Computed values

Within GGA-PBEsol, TaSb2BiO10 (space group Amm2) is found to have a ρ_calc of 5.462 g/cm3, a nearest-neighbor distance averaged over all atoms of 1.918 Å, an a-axis lattice constant of 7.059 Å, a b lattice parameter of 7.063 Å, a c lattice constant of 9.677 Å and an average Bi-site bond length (5 nearest neighbors) of 2.045 Å.
Within GGA-PBE, Zr2HfO6 (space group P-3m1) (in the Zr2TiO6 lattice) is found to have a theoretical minimum vertical band gap of 3.892 eV.
Si2GeN4 (space group P2_1/m) was studied in HSE03, where its theoretical VBM–CBM gap equals 5.00 eV.
2H-Si was studied in GGA-PBE, where its ρ_calc equals 2.275 g/cm3, its nearest-neighbor distance averaged over all atoms equals 2.366 Å, its a-axis lattice constant equals 3.856 Å, its c lattice constant equals 6.370 Å and its shortest Si–X distance (X any atom) equals 2.366 Å. In experiments on it, a = 3.8, c = 6.28 Å (Si(IV), hexagonal hP4, 293 K, metastable phase). In experiments on Si (Fd-3m), the density is 2.33 g/cm³ (bulk).
Ga3ScO6 (space group R3) (in the Ga3AlO6 lattice) was studied in GFN1-xTB (tight binding), where its single-crystal elastic constant C44 equals 22.37 GPa, its Hill-averaged Poisson ratio equals 0.367, its polycrystalline longitudinal sound velocity equals 5.265 km s⁻¹, its isotropic aggregate VS equals 2.411 km s⁻¹ and its θD^el equals 371.4 K.
GeSiCSn (space group P3m1) was studied in rev-vdW-DF2, where its volume equals 18.8 Å^3/atom.
Within GGA-PBE, Sc6GaN7 (space group R-3m) (remark: doubtful: the gap is so narrow that the bands may be inverted) is found to have an electron effective mass of 0.28 m_0.
Within Stillinger-Weber (force field), wurtzite CdS (biaxially strained by -2.4% in the (0001) plane, cell otherwise fixed) is found to have a strain energy Es of 14.22 meV atom⁻¹ and a mean biaxial stress (tension positive) of -3.996 GPa.
RuIn3 (space group P4_2/mnm) (uniaxial strain ε = -1.5% along [110]) was studied in GGA-PBE, where its a-axis lattice constant equals 7.041 Å, its c lattice constant equals 7.424 Å, its ρ_calc equals 8.042 g/cm3, its nearest-neighbor distance averaged over all atoms equals 2.687 Å, its minimum distance from Ru to its nearest neighbors equals 2.648 Å and its longest Ru–X distance (X = first-shell neighbor) equals 3.103 Å. Measurements on unstrained RuIn3 (P42/mnm) find a = 6.995, c = 7.236 Å (powder X-ray diffraction).
Within MACE-MPA-0 (machine-learned potential), FePtNi2 (space group Pmm2) is found to have a bulk modulus K of 213 GPa.
antifluorite Rb2S (under biaxial strain of -1% in the (001) plane) was studied in r²SCAN, where its theoretical VBM–CBM gap equals 2.38 eV.
Within WC, Ti2SiV (space group P4/mmm) (remark: doubtful) is found to have an average Fermi velocity of 2.224 10⁵ m/s.
A sheet of CrI3 (+3% biaxial strain in its plane) was studied in GGA-PBEsol, where its magnetization M equals 0.75 μB per atom.
Within MACE-MPA-0 (machine-learned potential), V2MnCoSb2 (space group R3m) is found to have a volume of 16.5 Å^3/atom.
ordered Rb0.5Li0.5CdCl3 (space group P4/mmm) (P = 3 GPa) was studied in GGA-PBE (remark: doubtful), where its direction-averaged hole mass mh (harmonic mean) equals 0.606 m_0.
Sr3Mo2CoO9 (space group Cmcm) was studied in PBE+U, where its ΔHf equals -2.50 eV atom⁻¹.